Computed values

Crystal & Symmetry & Case & Method & Remark & Result & experiment \\
\hline
Ba$_{3}$ZrTi$_{2}$O$_{9}$ & #25 & - & r2SCAN meta-GGA & - & lattice constant a 4.077 Å; lattice constant b 12.10 Å; lattice constant c 4.160 Å; density 6.011 g/cm³; mean distance to the nearest neighbour 2.124 Å; shortest distance from Zr to its first shell of neighbours 2.039 Å & - \\
In$_{2}$FeF$_{4}$ & #139 & - & r2SCAN+rVV10 & - & net magnetic moment 0.57 μB/atom & - \\
zinc-blende SiGe & F-43m & -2% uniaxial strain along [111] & DFT (PBEsol) & - & lowest optical phonon at the zone centre (negative if imaginary) 412.3 cm⁻¹ & - \\
PbHg2SSe2 & P-3m1 & - & DFT (PBE) & - & elastic constant C33 80.43 GPa; elastic constant C44 15.16 GPa & - \\
fluorite-type PtSn$_{2}$ & - & - & revPBE & doubtful & mean Fermi velocity 9.015 10⁵ m/s & - \\
tetragonal KNbO$_{3}$ & - & - & PBEsol+D3(BJ) & - & lowest optical phonon at the zone centre (negative if imaginary) -101.8 cm⁻¹; mean electronic relative permittivity 5.877; long-wavelength refractive index (mean over directions) 2.424; birefringence (extraordinary less ordinary index) -0.175 & KNbO3 (Amm2): electronic permittivity = 4.69, refractive index = 2.33 (at 633 nm), size of the birefringence = 0.1478 (single crystal) \\
Cs$_{2}$CdSe$_{2}$O$_{6}$ & #166 & +0.75% biaxial strain in the (10-10) plane & DFT-LDA & - & volume 17.7 Å³/atom & unstrained Cs2CdSe2O6 (R-3m): volume = 18.52 Å³/atom (298 K, diffraction) \\
FeS & #190 & - & rev-vdW-DF2 & - & density 5.758 g/cm³; mean distance to the nearest neighbour 2.222 Å; lattice constant a 5.787 Å; lattice constant c 10.49 Å; shortest distance from Fe to another atom 2.196 Å & FeS (troilite, P-62c): density = 4.7 g/cm³ (specific gravity of mineral) \\